We ran r2SCAN+U on monoclinic NiTiSiO5 (Cc) and found that its average volume per atom is 11.2 Å3/atom.
We ran r²SCAN on orthorhombic Cs3Ag2O4 (Cmcm) and found that its average volume per atom is 22.8 Å3/atom.
When cubic Li3Y3Sb4 (I-43d) is calculated with r²SCAN, the formation energy per atom is -0.85 eV atom⁻¹.
We ran r²SCAN on orthorhombic W3IrB3 (Cmcm) and found that its average volume per atom is 11.1 Å3/atom.
When orthorhombic K2SiN2 (Ibam) is calculated with HSE06, the calculated band gap is 3.22 eV.
We ran HSE06 on monoclinic Ag2GeS3 (Cc) and found that its average volume per atom is 22.6 Å3/atom. When Ag2GeS3 (Cmc21) is measured, the volume is 22.06 Å³/atom (diffraction).
We ran r2SCAN+rVV10 on monoclinic Ba3SnI2 (C2/m) and found that its average volume per atom is 45.8 Å3/atom.
When orthorhombic K2PdP2 (Cmcm) is calculated with r2SCAN+rVV10, the ρ_calc is 3.18 g/cm³, the energy above the lowest-energy combination of other phases is -64 meV atom⁻¹ and the energy of cohesion is 3.30 eV atom⁻¹. When K2PdP2 (Cmcm) is measured, the density is 3.142 g/cm³ (K2PdAs2 type, X-ray).
When cubic CaCdC (F-43m) is calculated with r²SCAN, the average volume per atom is 19.2 Å3/atom.
We ran LDA on cubic Laves phase ScIr2 (compare: structure) and found that its volume V calculated within the local density approximation (LDA) is 16.04 Å3/atom and its formation energy in the local density approximation is -0.742 eV atom⁻¹. Experiment gives it a volume of 16.53 Å³/atom (diffraction) and a formation enthalpy of -199 kJ/mol (by direct synthesis calorimetry).
We ran PBE on tetragonal Ba2CaReO6 (I4/m) and found that its net magnetic moment μ is 0.00 μ_B/atom.
When orthorhombic Rb2KCoF6 (Immm) is calculated with r2SCAN+U, the ρ_calc is 3.71 g/cm³.
We ran r²SCAN on HfTi2Ni9 (R-3m) and found that its formation energy per atom is -0.46 eV atom⁻¹.
When orthorhombic FeInF6 (Imma) is calculated with r2SCAN+U, the formation energy per atom is -2.70 eV atom⁻¹.
When orthorhombic KAgO2 (Imma) is calculated with r2SCAN+rVV10, the average volume per atom is 13.7 Å3/atom.
When trigonal ThOF2 (P-3c1) is calculated with r²SCAN, the ρ_calc is 9.14 g/cm³, the energy above the lowest-energy combination of other phases is -3 meV atom⁻¹ and the energy of cohesion is 6.98 eV atom⁻¹. In the lab, ThOF2 (phase not stated) shows a density of 9.1 g/cm³.